Simulation summary

PBEsol predicts that Y$_{6}$ZnGaC$_{2}$ (Fm-3m, no. 225) has a formation energy of -0.38 eV per atom.
PET-OMAD-S (machine-learned potential) gives AgSbTeSe (R3m, no. 160) an elastic constant C44 of 26.40 GPa, a Poisson's ratio (Hill average) of 0.349, a longitudinal speed of sound in a polycrystal of 3.483 km/s, a transverse speed of sound in a polycrystal of 1.677 km/s and an elastic Debye temperature of 192.5 K.
LDA predicts that TiIrSi2 (P4/mmm) has a computed band gap of 0.00 eV.
PET-OMat-S (machine-learned potential) predicts that YScInN$_{3}$ (P-3m1, no. 164) (P-3m1-ordered, unlike-pair fraction 0%) has an energy relative to the P3m1 order of -4.923 meV/atom.
r2SCAN+rVV10 predicts that Ti$_{2}$SiTe$_{6}$ (C2/m, no. 12) (biaxially strained by +2% in the (001) plane, cell otherwise fixed) has a computed band gap of 0.00 eV.
RPBE predicts that A15 Zr3Au (Pm-3n) has a density of states within about 0.2 eV of the Fermi level of 1.083 states/eV per atom.
PET-OMAD-S (machine-learned potential) predicts that YSc$_{2}$AlN$_{4}$ (I4/mmm, no. 139) has a volume of 11.4 Å³ per atom.
WC gives BaMnZn$_{2}$ (P4/mmm, no. 123) (spin-unpolarized) (remark: doubtful: it includes the strain energy of another functional's geometry) an energy relative to the ferromagnetic start of 858.7 meV per Mn atom.
HSE06@PBE predicts that In$_{3}$GaSe$_{2}$S$_{2}$ (P3m1, no. 156) (6 GPa) has a computed smallest direct gap of 1.585 eV.
PBE gives Ga$_{3}$P$_{2}$N (Cc, no. 9) (-2.4% strain along the [010] axis, no transverse cell relaxation) a mean distance to the nearest neighbour of 2.106 Å, a shortest distance from P to its first shell of neighbours of 2.326 Å and a longest distance from P to its first shell of neighbours of 2.401 Å.
optB86b-vdW predicts that cristobalite-type boron arsenate (ε$_{biax}$ = +1.5% in the (001) plane) has a volume of 11.6 Å³ per atom. In the lab, unstrained BAsO4 (I-4) shows a volume of 11.26 Å³/atom (diffraction).
MACE-MPA-0 (machine-learned potential) gives aluminum orthophosphate (AlPO$_{4}$) (I-4, no. 82) (remark: without LO-TO splitting) a highest zone-center phonon frequency of 1084 cm⁻¹.
PBEsol predicts that ZrWO$_{5}$ (Pm, no. 6) (ε$_{biax}$ = +1% in the (001) plane) has a hole mass (harmonic mean over directions) of 2.038 m_e, an energy relative to the unstrained cell of 2.319 meV/atom and a mean in-plane stress, positive in tension of 3.042 GPa.
EAM (force field) gives TaW (Cmmm, no. 65) (uniaxial [100] strain of +1.5%) an energy relative to the unstrained cell of 2.612 meV/atom and a uniaxial stress, positive in tension of 3.308 GPa.
optB88-vdW gives HfVN$_{2}$ (P-6m2, no. 187) a volume of 10.2 Å³ per atom.
PBE+D3(BJ) predicts that HfTi$_{4}$S$_{5}$Se$_{5}$ (P3m1, no. 156) has a volume of 19.9 Å³ per atom.